{"formula": "PdCdH", "sg": "P4/mmm", "xc": "r2SCAN", "density [g/cc]": 9.47, "cohesive energy [eV atom⁻¹]": 2.67, "density of states at the Fermi energy [per eV per atom]": 0.19}
{"formula": "Rb₂PtSbAs", "sg": "Pnma", "xc": "r2SCAN", "density [g/cc]": 5.11, "decomposition energy (negative if stable) [meV/atom]": 7, "cohesive energy [eV atom⁻¹]": 3.12}
{"formula": "Sr₂TiMoO₆", "sg": "I4/m", "xc": "r²SCANh", "largest local moment [μ_B]": 0.92, "saturation magnetic polarisation Js [T]": 0.00, "ferromagnetic stabilization energy relative to the lowest competing magnetic order [meV per magnetic atom]": -79}
{"formula": "CoFeO(PO₄)", "sg": "C2/c", "xc": "HSE06", "volume [Å^3/atom]": 11.0, "experiment": "CoFeO(PO4) (Pnma): volume = 10.90 Å³/atom (diffraction)"}
{"formula": "Tl₂SnS₃", "sg": "P1̄", "xc": "r2SCAN", "volume [Å^3/atom]": 27.7, "experiment": "Tl2SnS3 (C2/m): volume = 27.15 Å³/atom (diffraction)"}
{"formula": "orthorhombic thallous bromide", "xc": "PBE", "volume [Å^3/atom]": 36.7, "experiment": "TlBr (Pm-3m): volume = 31.52 Å³/atom (diffraction)"}
{"formula": "MgRuSi", "sg": "P6̄2m", "xc": "r2SCAN", "bulk modulus [GPa]": 151}
{"formula": "Cs2TiNbSe6", "sg": "Cm", "xc": "r²SCAN+rVV10", "density [g/cc]": 4.93, "decomposition energy (negative if stable) [meV/atom]": 38, "cohesive energy [eV atom⁻¹]": 4.15, "density of states at the Fermi energy [per eV per atom]": 0.47}